{"compound": "In3AlP2Sb2", "space_group": "Fmm2", "system": "neutral Sb interstitial, 32-atom cell", "method": "HSE06", "calculated widest gap in the density of states around EF [eV]": 0.602, "calculated highest occupied to lowest unoccupied eigenvalue gap [eV]": 0.000}
{"compound": "monoclinic WAlO4", "space_group": "C2/m", "system": "bismuth substitutional on aluminum, 1 in 8", "method": "r2SCAN", "calculated widest gap in the density of states around EF [eV]": 0.860, "calculated highest occupied to lowest unoccupied eigenvalue gap [eV]": 0.860}
{"compound": "BaSi4O9", "space_group": "P-6c2", "system": "Zn(Si) (6-fold site), 1 in every 8 substituted", "method": "r2SCAN+D3(BJ)-ATM", "calculated widest gap in the density of states around EF [eV]": 4.876, "calculated highest occupied to lowest unoccupied eigenvalue gap [eV]": 0.157}
{"compound": "Ba2LaTaO6", "space_group": "R-3", "method": "HISS", "calculated widest gap in the density of states around EF [eV]": 5.800, "calculated highest occupied to lowest unoccupied eigenvalue gap [eV]": 5.800}
{"compound": "barium strontium silicide BaSrSi", "space_group": "Pnma", "system": "Ca(Ba), 1 in every 8 substituted", "method": "r2SCAN", "calculated widest gap in the density of states around EF [eV]": 0.214, "calculated highest occupied to lowest unoccupied eigenvalue gap [eV]": 0.214}
{"compound": "ordered W0.5Mo0.5S0.25Te1.75", "space_group": "P1", "method": "rVV10", "remark": "doubtful: it relaxed to a cell whose proportions differ from the given one's by over 8%", "calculated widest gap in the density of states around EF [eV]": 0.500, "calculated highest occupied to lowest unoccupied eigenvalue gap [eV]": 0.500}
{"compound": "K2B2S7", "space_group": "P-1", "system": "Ba substituting for K, 1 in 8", "method": "r2SCAN+D4", "remark": "doubtful", "calculated widest gap in the density of states around EF [eV]": 1.087}
{"compound": "Fr2AsCl5", "space_group": "I4mm", "system": "Te(Cl) (site 2 of 2), 1 in every 20 substituted", "method": "HSE06", "calculated widest gap in the density of states around EF [eV]": 2.218, "calculated highest occupied to lowest unoccupied eigenvalue gap [eV]": 1.452, "net magnetic moment of the simulation cell (spin only) [μB]": 1, "largest atomic spin magnetic moment [μB]": 0.497}
{"compound": "barium hafnium sulfide BaHfS3", "space_group": "Cmcm", "method": "TM", "calculated widest gap in the density of states around EF [eV]": 0.570, "calculated highest occupied to lowest unoccupied eigenvalue gap [eV]": 0.570}
{"compound": "strontium copper oxide Sr5Cu2O8", "space_group": "I4/mmm", "method": "MS1", "calculated widest gap in the density of states around EF [eV]": 1.021, "calculated highest occupied to lowest unoccupied eigenvalue gap [eV]": 1.021}
{"compound": "tetragonal LaVO4", "space_group": "I41/amd", "system": "Pt substituting for V, 25% Pt", "method": "optB88-vdW", "remark": "doubtful", "calculated widest gap in the density of states around EF [eV]": 0.824, "observed": "undoped LaVO4 (monoclinic monazite, P21/c): band gap 3.5 eV (powder)"}
{"compound": "Li-Zr-Ni-In compound LiZrNiIn", "space_group": "F-43m", "system": "Pt(Ni), 1 in every 8 substituted", "method": "HSE06", "calculated widest gap in the density of states around EF [eV]": 0.743, "calculated highest occupied to lowest unoccupied eigenvalue gap [eV]": 0.743}
{"compound": "ordered Mg0.2Hg0.8Se", "space_group": "F222", "method": "HSE06", "calculated widest gap in the density of states around EF [eV]": 0.391, "calculated highest occupied to lowest unoccupied eigenvalue gap [eV]": 0.391}
{"compound": "SrLaAgSTe2", "space_group": "Cmcm", "method": "HSE06", "calculated widest gap in the density of states around EF [eV]": 1.596, "calculated highest occupied to lowest unoccupied eigenvalue gap [eV]": 1.596}
{"compound": "Mg11MnB4N12", "space_group": "Cm", "system": "closely spaced dopants", "method": "HSE06", "calculated widest gap in the density of states around EF [eV]": 0.790, "calculated highest occupied to lowest unoccupied eigenvalue gap [eV]": 0.790, "net magnetic moment of the simulation cell (spin only) [μB]": 8, "largest atomic spin magnetic moment [μB]": 4.078}
{"compound": "layered LiNbO2", "system": "Zn(Li), 1 in every 8 substituted", "method": "PBEsol", "calculated widest gap in the density of states around EF [eV]": 1.166, "calculated highest occupied to lowest unoccupied eigenvalue gap [eV]": 0.000}
{"compound": "cesium beryllium bromide CsBeBr3", "space_group": "R3m", "method": "LDA", "calculated widest gap in the density of states around EF [eV]": 4.043, "calculated highest occupied to lowest unoccupied eigenvalue gap [eV]": 4.043}
{"compound": "Bi2OS2", "system": "2D sheet", "method": "HSE06", "calculated widest gap in the density of states around EF [eV]": 2.785, "calculated highest occupied to lowest unoccupied eigenvalue gap [eV]": 2.785}
{"compound": "zirconium selenide ZrSe2", "space_group": "P63/mmc", "system": "neutral V(Zr) (site 2 of 2), 36-site supercell", "method": "M08-SO", "calculated widest gap in the density of states around EF [eV]": 2.116, "calculated highest occupied to lowest unoccupied eigenvalue gap [eV]": 2.116, "observed": "undoped ZrSe2 (P-3m1): band gap 1.2 eV"}
{"compound": "MgZnSe2", "space_group": "Cm", "system": "neutral Se vacancy (site 2 of 8), 32-atom cell", "method": "HSE06", "calculated widest gap in the density of states around EF [eV]": 2.210, "calculated highest occupied to lowest unoccupied eigenvalue gap [eV]": 2.210}
{"compound": "magnesium cadmium zinc oxide MgCd3Zn2O6", "space_group": "Pm", "method": "HSE06", "calculated widest gap in the density of states around EF [eV]": 1.656, "calculated highest occupied to lowest unoccupied eigenvalue gap [eV]": 1.656}
{"compound": "K8Y4Sb4Se15I", "space_group": "Cm", "method": "HSE06", "calculated widest gap in the density of states around EF [eV]": 1.844, "calculated highest occupied to lowest unoccupied eigenvalue gap [eV]": 0.000}
{"compound": "Hf2PtS5Se", "space_group": "P3m1", "system": "As(Se), 1 in every 4 substituted", "method": "HSE06+D3(BJ)", "calculated widest gap in the density of states around EF [eV]": 0.500, "calculated highest occupied to lowest unoccupied eigenvalue gap [eV]": 0.000}
{"compound": "chalcopyrite CuGaS2", "space_group": "I-42d", "system": "Ca(Cu), 1 in every 10 substituted", "method": "HSE06", "calculated widest gap in the density of states around EF [eV]": 1.976, "calculated highest occupied to lowest unoccupied eigenvalue gap [eV]": 0.000, "observed": "undoped CuGaS2 (chalcopyrite, I-42d): band gap 2.4 eV (300 K)"}